Calculated properties

Within DFT (r2SCAN), MnGa2O4 in Imma is found to have a theoretical density of 5.76 g/cm^3, a decomposition energy ΔEd (compound minus competing phases) of 64 meV/atom and a cohesive energy of 4.90 eV per atom. Within hybrid DFT (HSE06), LiCrBr4 in No. 13 is found to have a calculated Eg (direct) of 2.94 eV and a calculated Eg (with SOC) of 2.91 eV. ZnTeO4 in No. 14 was studied in r2SCAN+rVV10, where its volume per atom equals 11.2 Å^3/atom. BiInSe3 in R3m was studied in HSE06, with r2SCAN's spin-orbit correction, where its calculated bandgap of the photodiode absorber equals 0.70 eV. Within Meep, on r2SCAN, Co2Ir in No. 63 is found to have a wire-grid polarizer extinction ratio at 365 nm of 32.8 dB and a TM transmittance of the wire-grid polarizer at 365 nm of 70 %. Within r2SCAN, for the best-conducting or the mean polarisation, KPd2Pb2 in No. 139 (remark: above a zero of ε1 at 1.16 eV that is too damped to count) is found to have a first plasmon energy Ep (best-conducting or mean polarisation) of 7.92 eV. ordered Sc2Se0.5S2.5 in No. 12 was studied in DFT (r2SCAN), where its shear modulus μ equals 35 GPa and its E-modulus equals 86 GPa. Within rev-vdW-DF2, rhombohedral Bi2Se3 in R-3m is found to have a formation energy of -0.38 eV per atom. Measurements on Bi2Se3 (R-3m) find a formation enthalpy of -139.6 kJ/mol, or -0.2894 eV/atom (powder, 298 K, EMF of concentration cells).